Computed values

formula & space group & system & method & remark & result & lab value \\
\hline
Mn$_3$Pt$_7$ & C2/m & -3% strain along the [010] axis, no transverse cell relaxation & r²SCAN & - & density of states within about 0.2 eV of the Fermi level 0.688 states/eV per atom; spin polarisation near the Fermi level 16.01 %; largest spin moment on one atom 4.045 μB; energy relative to the unstrained cell 12.85 meV/atom; uniaxial stress, positive in tension -9.268 GPa & - \\
Fe2NiSi & P4/mmm & - & MS1 & - & density of states within about 0.2 eV of the Fermi level 0.478 states/eV per atom; mean Fermi velocity 2.999 10⁵ m/s; spin polarisation near the Fermi level -2.14 %; largest spin moment on one atom 2.204 μB & - \\
ZrV$_2$SiC$_4$ & P3m1 & - & optB88-vdW & - & density of states within about 0.2 eV of the Fermi level 0.708 states/eV per atom & - \\
LuC$_2$ & C2/c & - & r²SCAN & - & density of states within about 0.2 eV of the Fermi level 0.249 states/eV per atom; shear modulus (Hill average) 49.16 GPa; Young's modulus (Hill average) 128.4 GPa; Poisson's ratio (Hill average) 0.306; longitudinal speed of sound in a polycrystal 4.536 km/s; transverse speed of sound in a polycrystal 2.398 km/s & - \\
Ag5Sn2 & P4/mmm & - & WC & - & density of states within about 0.2 eV of the Fermi level 0.323 states/eV per atom & - \\
WPtS$_4$ & P$\bar{3}$m1 & - & PBEsol & - & density of states within about 0.2 eV of the Fermi level 0.193 states/eV per atom & - \\
AuAsSe & P2$_1$/m & P = 4.5 GPa & mBEEF & doubtful & density of states within about 0.2 eV of the Fermi level 0.351 states/eV per atom & - \\
V$_6$MoFe & Pm$\bar{3}$ & - & HSE06 & - & density of states within about 0.2 eV of the Fermi level 0.625 states/eV per atom & - \\
CeFeSi & P4/nmm & under biaxial strain of +2.25% in the (001) plane, other dimensions fixed & PBEsol & doubtful: the k-mesh, or the interpolation on it, may be too coarse & density of states within about 0.2 eV of the Fermi level 1.788 states/eV per atom & - \\
CoCd & P6/mmm & parallel spin alignment & LDA & - & density of states within about 0.2 eV of the Fermi level 0.924 states/eV per atom; spin polarisation near the Fermi level -59.13 %; largest spin moment on one atom 1.349 μB & - \\
CsCd4N2As & P4/mmm & on the lattice of CsZn4N2As & r²SCAN & - & density of states within about 0.2 eV of the Fermi level 0.121 states/eV per atom & - \\
MoCl3 & Pm-3m & - & WC & doubtful: a missing or small moment may come from starting with too little spin, or none & density of states within about 0.2 eV of the Fermi level 1.177 states/eV per atom; mean Fermi velocity 3.920 10⁵ m/s & - \\
URhIn & P$\bar{6}$2m & (0001) biaxial strain, ε = +1.5% & HSE06 & - & density of states within about 0.2 eV of the Fermi level 0.611 states/eV per atom; spin polarisation near the Fermi level 8.25 %; largest spin moment on one atom 2.070 μB & - \\
cubic Laves phase ScAl$_2$ & - & in the unit cell of UAl$_2$ & PBEsol & - & density of states within about 0.2 eV of the Fermi level 0.640 states/eV per atom & - \\
ε-Ag$_3$Sn & Pmmn & applied [010]–[001] shear of +1.5% & HSE06 & - & density of states within about 0.2 eV of the Fermi level 0.226 states/eV per atom; energy relative to the unstrained cell 0.420 meV/atom; shear stress 0.426 GPa & - \\
Ni2MoS2Se4 & P3m1 & - & LDA & - & density of states within about 0.2 eV of the Fermi level 0.402 states/eV per atom & - \\
Ni5Cu3 & R-3m & - & MVS & - & density of states within about 0.2 eV of the Fermi level 1.182 states/eV per atom; largest spin moment on one atom 0.654 μB & - \\
KOsOCl$_4$ & C2/m & uniaxially strained by +1.6% along [010] & MVS & - & density of states within about 0.2 eV of the Fermi level 0.434 states/eV per atom; spin polarisation near the Fermi level -51.05 % & - \\
La$_3$Ru$_2$Si$_3$ & C2/m & in the unit cell of La$_3$Ru$_2$Ge$_3$ & PBEsol & - & density of states within about 0.2 eV of the Fermi level 0.520 states/eV per atom & - \\
TaMo$_2$Se$_2$Te$_4$ & P3m1 & - & HSE12s & - & density of states within about 0.2 eV of the Fermi level 0.373 states/eV per atom & - \\
Mn$_4$NiCu$_5$ & P3m1 & - & r²SCAN & not the ground state & density of states within about 0.2 eV of the Fermi level 0.564 states/eV per atom; spin polarisation near the Fermi level -40.07 %; largest spin moment on one atom 3.824 μB & - \\
TiMoTaC$_3$ & P3m1 & uniaxially strained by -1% along [0001] & r²SCAN & - & density of states within about 0.2 eV of the Fermi level 0.387 states/eV per atom; energy relative to the unstrained cell 1.489 meV/atom; uniaxial stress, positive in tension -4.561 GPa & - \\
PdAg$_6$ & R$\bar{3}$m & - & vdW-DF-C09 & - & density of states within about 0.2 eV of the Fermi level 0.266 states/eV per atom & - \\
CdGeS$_2$ & P4/mmm & in the unit cell of MgGeS$_2$ & PBEsol & - & density of states within about 0.2 eV of the Fermi level 0.094 states/eV per atom; shear modulus (Hill average) 45.28 GPa; Young's modulus (Hill average) 118.4 GPa; elastic constant C11 160.8 GPa; elastic constant C12 102.9 GPa; elastic constant C13 42.58 GPa & - \\
Ti$_4$PtCu$_3$ & Pmm2 & - & r²SCAN & - & density of states within about 0.2 eV of the Fermi level 0.581 states/eV per atom & - \\
SnSiC$_2$ & Pmm2 & - & LDA & - & density of states within about 0.2 eV of the Fermi level 0.327 states/eV per atom & - \\
AlB2-type CrB$_2$ & - & - & HSE06 & - & density of states within about 0.2 eV of the Fermi level 0.172 states/eV per atom; spin polarisation near the Fermi level 6.61 %; shear modulus (Hill average) 212.3 GPa; Young's modulus (Hill average) 485.6 GPa; elastic constant C11 637.8 GPa; elastic constant C12 93.95 GPa & shear modulus = 175 GPa (single crystal, 300 K, rectangular parallelepiped resonance), Young's modulus = 540 GPa, C11 = 583.7 GPa (single crystal, 300 K, rectangular parallelepiped resonance), C12 = 117.3 GPa (single crystal, 300 K, rectangular parallelepiped resonance) \\
SrCu & R-3m & - & SCAN+rVV10 & - & density of states within about 0.2 eV of the Fermi level 0.542 states/eV per atom; mean Fermi velocity 5.296 10⁵ m/s & - \\
Sr2IrPtSi2 & P-4m2 & +5.4% shear strain between [100] and [001] & HSE06 & - & density of states within about 0.2 eV of the Fermi level 0.254 states/eV per atom & - \\
V$_3$WFe$_2$ & P4/mmm & - & r²SCAN & doubtful & density of states within about 0.2 eV of the Fermi level 0.736 states/eV per atom; spin polarisation near the Fermi level 24.75 %; largest spin moment on one atom 2.101 μB & - \\
Fe$_4$Ir & I4/m & under biaxial strain of +2.4% in the (100) plane, other dimensions fixed & r²SCAN & - & density of states within about 0.2 eV of the Fermi level 0.475 states/eV per atom; spin polarisation near the Fermi level -10.67 %; largest spin moment on one atom 2.876 μB & - \\
FeSi-type CrSi & - & uniaxially strained by -4.5% along [110] & LDA & - & density of states within about 0.2 eV of the Fermi level 1.052 states/eV per atom & - \\